First-principles data

Q: What does r²SCAN give for K2TiSi3O9·H2O (space group P212121)?
A: The volume is 12.7 Å³/atom.
In the lab, K2TiSi3O9·H2O (P212121) shows a volume of 12.79 Å³/atom (293 K, diffraction).

Task: estimate the r²SCAN result for AtK₂LaO₆ (space group Fm3̄m).
Answer: volume 16.4 Å³/atom

Q: What does r²SCAN give for Na₂O₆OsY (space group P2₁/c)?
A: The volume is 12.5 Å³/atom.

Task: estimate the r2SCAN+U+rVV10 result for F₅W (space group C2/c).
Answer: volume 13.1 Å³/atom

Task: estimate the r²SCAN result for BiNi₄Sb₃Sr₂ (space group P4̄m2).
Answer: volume 21.2 Å³/atom

Task: estimate the r²SCAN result for Al₇CaCu₂Y₂ (space group R3̄m).
Answer: volume 18.6 Å³/atom

Q: What does r2SCAN+rVV10 give for BrFINp (space group R3m)?
A: The volume is 28.0 Å³/atom.

Task: estimate the r²SCAN result for Sr2Mg3Zn4Al (space group P-4m2).
Answer: volume 23.2 Å³/atom